When ZrTiCu2 [P4mm] is calculated with DFT-PBEsol (remark: doubtful), the magnetic moment is 0.23 μB/atom.
When magnesium tin nitride [R-3m] is calculated with PET-OMat-S+D3(BJ) (machine-learned potential), the volume is 11.2 Å³/atom.
We ran DFT (LDA) on a sheet of Pb2SSe and found that its ionization potential is 4.52 eV.
We ran DFT-r2SCAN on TaSiC2 [P3m1] and found that its density of states within about 0.2 eV of the Fermi level is 0.249 states/eV per atom.
We ran DFT (LDA) on B2NP [P-3m1] and found that its density of states within about 0.2 eV of the Fermi level is 0.098 states/eV per atom.
When ordered Ta0.5Nb0.5P [P-6m2] is calculated with vdW-DF2, the density of states within about 0.2 eV of the Fermi level is 0.213 states/eV per atom.
When SrFI [P4/nmm] is calculated with DFT-PBEsol, the lowest optical phonon at the zone centre (negative if imaginary) is 58.53 cm⁻¹, the mean electronic relative permittivity is 3.673, the long-wavelength refractive index (mean over directions) is 1.916 and the birefringence (extraordinary less ordinary index) is -0.097.
When MgZn7O8 [Cm] (+2% uniaxial strain along [100]) is calculated with DFT-PBEsol, the longest distance from Mg to its first shell of neighbours is 1.985 Å and the mean transverse strain is -0.684 %.
We ran rev-vdW-DF2 on PtSn4 [Ccce] (+1% biaxial strain in the (001) plane) and found that its volume is 24.5 Å³/atom. As measured, unstrained PtSn4 (Ccce) has a volume of 23.39 Å³/atom (diffraction).
We ran PET-OMat-S (machine-learned potential) on ordered Mg0.5Zn0.5O [R-3m] (-2% biaxial strain in the (0001) plane) and found that its energy relative to the unstrained cell is 8.653 meV/atom and its mean in-plane stress, positive in tension is -7.197 GPa.
When beta-GaSe [P63/mmc] is calculated with RPBE+D3, the energy relative to the P63mc structure is 0.00 meV/atom.
We ran SCAN on ordered SnSSe0.5Te0.5 [P3m1] and found that its computed band gap is 0.00 eV.